Simulation summary

Q: What does PBEsol give for Li2I3 (R-3c)?
A: The formation energy per atom is -1.03 eV per atom.

Q: What does PBEsol give for Hf2GeO6 (Immm)?
A: The calculated E_gap is 0.82 eV.

Measurements on BN (F-43m) find a volume of 5.91 Å³/atom (diffraction).
Task: estimate the LDA result for BN (P-6m2).
Answer: atomic volume 8.6 Å3/atom

Task: estimate the LDA result for Ga2SbBr (P-6m2).
Answer: atomic volume 27.8 Å3/atom

Task: estimate the HSE06+D3(BJ) result for InGa3TeSe3 (P3m1).
Answer: calculated E_gap 0.57 eV

Task: estimate the PBEsol result for Fe5Co2Pt2Ni (P4/mmm).
Answer: atomic volume 11.9 Å3/atom

Q: What does PBEsol give for Sc3AlN4 (Pmmm)?
A: The atomic volume is 10.5 Å3/atom.

Task: estimate the PBEsol result for CdHg5Te6 (C2) (+3% equibiaxial strain in (001)).
Answer: calculated lowest direct band-gap energy E_dir 0.734 eV

Q: What does r2SCAN give for SiC (carborundum) (P-6m2)?
A: The electronic density of states near the Fermi level (within about 0.2 eV) is 0.261 states/eV per atom and the average Fermi velocity is 11.43 10⁵ m/s.

Q: What does r2SCAN give for HfTiN2 (P4/mmm) (under uniaxial strain of +1.6% in the [110] direction)?
A: The lowest Γ-point phonon frequency excluding acoustic modes (imaginary reported as negative) is 197.2 cm-1.

Task: estimate the PET-OMat-S (machine-learned potential) result for AsInP2 (Cm).
Answer: lowest Γ-point phonon frequency excluding acoustic modes (imaginary reported as negative) 48.38 cm-1

Task: estimate the SevenNet-0 (machine-learned potential) result for BaSrHfZrO6 (Pmmm).
Answer: atomic volume 14.8 Å3/atom

Q: What does PBE+D3(BJ) give for 1T-hafnium(IV) selenide (P-3m1)?
A: The lowest Γ-point phonon frequency excluding acoustic modes (imaginary reported as negative) is 97.28 cm-1.

Task: estimate the PBE+D3(BJ) result for VReS2Se2 (P3m1).
Answer: atomic volume 17.5 Å3/atom

Task: estimate the PBE result for NbSiC2 (R3m) (under uniaxial strain of -1.5% in the [1-100] direction).
Answer: calculated E_gap 0.00 eV

Q: What does PBE+D3(BJ) give for MoSSe (P3m1) (-3% biaxial strain in the (0001) plane)?
A: The calculated lowest direct band-gap energy E_dir is 1.073 eV.

Task: estimate the r2SCAN result for HfSiO4 (hafnium(IV) silicate) (P2) (under uniaxial strain of -1.5% in the [010] direction).
Answer: maximum first-shell bond length around silicon 1.628 Å and average Poisson strain 0.656 %

Task: estimate the r2SCAN result for Ba2TiSnO6 (P4/mmm) (under uniaxial strain of +1.2% in the [001] direction).
Answer: average Poisson strain -0.294 %

Q: What does PBE give for HfV3O8 (P2/m)?
A: The crystallographic density D_x is 5.878 g/cm³, the ⟨d_NN⟩ is 1.945 Å, the unit-cell edge length a is 4.653 Å, the unit cell dimension b is 2.982 Å, the lattice constant c is 9.353 Å and the β angle of the conventional unit cell is 90.31 deg.

Experimentally, FePt (P4/mmm) has a net moment of 1.7 μB/atom.
Task: estimate the PBE result for L10 iron platinum.
Answer: net magnetic moment μ 1.61 μB per atom

Measurements on unstrained ZnO (P63mc) find a highest zone-centre phonon of 551.7 cm⁻¹ (single crystal, 10 K, inelastic neutron scattering).
Q: What does PBEsol give for B3 zinc monoxide (under uniaxial strain of -3% in the [111] direction) (remark: without LO-TO splitting)?
A: The highest-frequency Γ mode without LO–TO splitting is 395 cm-1.

Task: estimate the PET-OMAD-S (machine-learned potential) result for ZrTaTi2Si4 (Pmmm) (-1.2% biaxial strain in the (100) plane).
Answer: energy relative to the unstrained structure 2.242 meV/atom and mean in-plane stress σ_∥ (positive = tensile) -1.969 GPa

Q: What does PBEsol give for SnZrSi2O8 (I-4m2)?
A: The atomic volume is 10.8 Å3/atom.

Q: What does HSE06 give for SnSiO4 (Pmma)?
A: The calculated lowest direct band-gap energy E_dir is 3.977 eV.